orthorhombic BaHfSe₃ [No. 62] by DFT-HSE06 -> computed least direct gap 1.07 eV, computed band gap with spin-orbit coupling 0.99 eV
hexagonal LaZn₃N₃ [No. 194] by DFT-r2SCAN -> computed least direct gap 1.08 eV
BeGa2O4 [Pnma] by DFT-HSE06 -> computed least direct gap 5.46 eV
triclinic Al₇Sb₂Te₈ [No. 1] by DFT-HSE06 -> computed least direct gap 2.05 eV, computed band gap with spin-orbit coupling 1.77 eV
orthorhombic lanthanum(III) telluride [No. 70] by r²SCAN+rVV10 -> computed least direct gap 1.49 eV; vs expt.: La2Te3 (I-43d): band gap 1.4 eV
CuSn2(AsO4)3 [Cc] by DFT-HSE06 -> computed least direct gap 1.56 eV, computed band gap with spin-orbit coupling 1.51 eV
monoclinic Bi₂ThO₄S [No. 10] by DFT-HSE06 -> computed least direct gap 2.16 eV
3R-boron nitride by DFT-HSE06 -> computed least direct gap 6.10 eV; vs expt.: BN (hexagonal (layered), P63/mmc): smallest direct gap 6.42 eV (film, 300 K, photocurrent excitation spectroscopy)
monoclinic Ac₄SbSi₂O₈Br [No. 11] by DFT-HSE06 -> computed least direct gap 2.99 eV, computed band gap with spin-orbit coupling 2.86 eV
Ba3V2O8 [R-3m] by DFT-HSE06 -> computed least direct gap 5.55 eV; vs expt.: optical gap 3.57 eV (powder, diffuse reflectance edge)
tetragonal aluminum antimonate [No. 109] by DFT-HSE06 -> computed least direct gap 3.46 eV
orthorhombic GaSnTaO₆ [No. 60] by DFT-HSE06 -> computed least direct gap 5.26 eV, energy above competing phases 30 meV/atom
triclinic Ca₂CuCl₅ [No. 2] by DFT-HSE06 -> computed least direct gap 4.65 eV
tetragonal CsAlSb₄Si₂Se₁₂ [No. 112] by DFT-HSE06 -> computed least direct gap 2.44 eV, computed band gap with spin-orbit coupling 2.36 eV
wurtzite BAs [P63mc] by r²SCANh -> computed least direct gap 2.99 eV, computed band gap with spin-orbit coupling 1.73 eV, density 5.24 g/cm³, energy above competing phases 19 meV/atom; vs expt.: BAs (F-43m): smallest direct gap 4.12 eV (298 K, ellipsometry); BAs (cubic (zinc blende), F-43m): band gap 1.82 eV (single crystal, 300 K, UV-visible absorption); BAs (zincblende, F-43m): density 5.22 g/cm³ (300 K)
monoclinic Y₂HfO₅ [No. 15] by DFT-HSE06 -> computed least direct gap 5.23 eV, computed band gap with spin-orbit coupling 5.23 eV